{"compound": "FeNa₂Se₂", "space_group": "No. 72", "system": "double counting: following, kelvin: 600", "method": "PBEsol+DMFT at 600 K, paramagnetic", "gap of the paramagnet by DMFT [eV]": 1.4, "paramagnet's largest lasting local moment along one axis by DMFT [μB]": 3.8, "largest instantaneous local moment along one axis by DMFT [μB]": 3.79}
{"compound": "CrSrCl₄", "space_group": "No. 140", "system": "double counting: following, kelvin: 600", "method": "PBEsol+DMFT at 600 K, paramagnetic", "gap of the paramagnet by DMFT [eV]": 2.8, "paramagnet's largest lasting local moment along one axis by DMFT [μB]": 4.0, "largest instantaneous local moment along one axis by DMFT [μB]": 4.03}
{"compound": "Li2CoSiO4", "space_group": "I-42m", "system": "double counting: following, kelvin: 600", "method": "PBEsol+DMFT at 600 K, paramagnetic", "gap of the paramagnet by DMFT [eV]": 4.9, "paramagnet's largest lasting local moment along one axis by DMFT [μB]": 2.9, "largest instantaneous local moment along one axis by DMFT [μB]": 2.89}
{"compound": "chromium dichloride (CrCl₂)", "space_group": "No. 58", "system": "double counting: following, kelvin: 600", "method": "PBEsol+DMFT at 600 K, paramagnetic", "gap of the paramagnet by DMFT [eV]": 1.8, "paramagnet's largest lasting local moment along one axis by DMFT [μB]": 3.9}
{"compound": "VCrO₃", "space_group": "No. 148", "system": "double counting: following, kelvin: 600", "method": "PBEsol+DMFT at 600 K, paramagnetic", "gap of the paramagnet by DMFT [eV]": 0.7, "paramagnet's largest lasting local moment along one axis by DMFT [μB]": 2.9}
{"compound": "lithium nickel dioxide (LiNiO₂)", "space_group": "No. 59", "system": "double counting: following, kelvin: 600", "measured": "LiNiO2 (R-3m): band gap 0.4 eV (powder)", "method": "PBEsol+DMFT at 600 K, paramagnetic", "gap of the paramagnet by DMFT [eV]": 0.0, "mass enhancement by DMFT": 3.9, "electronic heat capacity coefficient γ by DMFT, per formula unit [mJ/(mol K²)]": 10.0, "paramagnet's largest lasting local moment along one axis by DMFT [μB]": 0.8, "largest instantaneous local moment along one axis by DMFT [μB]": 1.38}
{"compound": "V₂Cs₃Cl₉", "space_group": "No. 164", "system": "double counting: following, kelvin: 600", "method": "PBEsol+DMFT at 600 K, paramagnetic", "gap of the paramagnet by DMFT [eV]": 0.7, "paramagnet's largest lasting local moment along one axis by DMFT [μB]": 2.0, "largest instantaneous local moment along one axis by DMFT [μB]": 2.24}
{"compound": "LaYMn2O6", "space_group": "Pmc21", "system": "double counting: following, kelvin: 600", "method": "PBEsol+DMFT at 600 K, paramagnetic", "gap of the paramagnet by DMFT [eV]": 1.1, "paramagnet's largest lasting local moment along one axis by DMFT [μB]": 3.9, "largest instantaneous local moment along one axis by DMFT [μB]": 3.97}
{"compound": "spinel zinc chromite", "system": "double counting: following, kelvin: 600", "method": "PBEsol+DMFT at 600 K, paramagnetic", "gap of the paramagnet by DMFT [eV]": 3.0, "paramagnet's largest lasting local moment along one axis by DMFT [μB]": 2.9, "largest instantaneous local moment along one axis by DMFT [μB]": 3.05}
{"compound": "Mg2AlCr3O8", "space_group": "R-3m", "system": "double counting: following, kelvin: 600", "method": "PBEsol+DMFT at 600 K, paramagnetic", "gap of the paramagnet by DMFT [eV]": 2.7, "paramagnet's largest lasting local moment along one axis by DMFT [μB]": 2.9, "largest instantaneous local moment along one axis by DMFT [μB]": 3.07}
{"compound": "ScNiLa₂O₆", "space_group": "No. 14", "system": "double counting: following, kelvin: 600", "method": "PBEsol+DMFT at 600 K, paramagnetic", "gap of the paramagnet by DMFT [eV]": 0.4, "paramagnet's largest lasting local moment along one axis by DMFT [μB]": 1.0, "largest instantaneous local moment along one axis by DMFT [μB]": 1.33}
{"compound": "MnB2O4", "space_group": "Pbcn", "system": "double counting: following, kelvin: 600", "method": "PBEsol+DMFT at 600 K, paramagnetic", "gap of the paramagnet by DMFT [eV]": 5.2, "paramagnet's largest lasting local moment along one axis by DMFT [μB]": 4.9, "largest instantaneous local moment along one axis by DMFT [μB]": 4.88}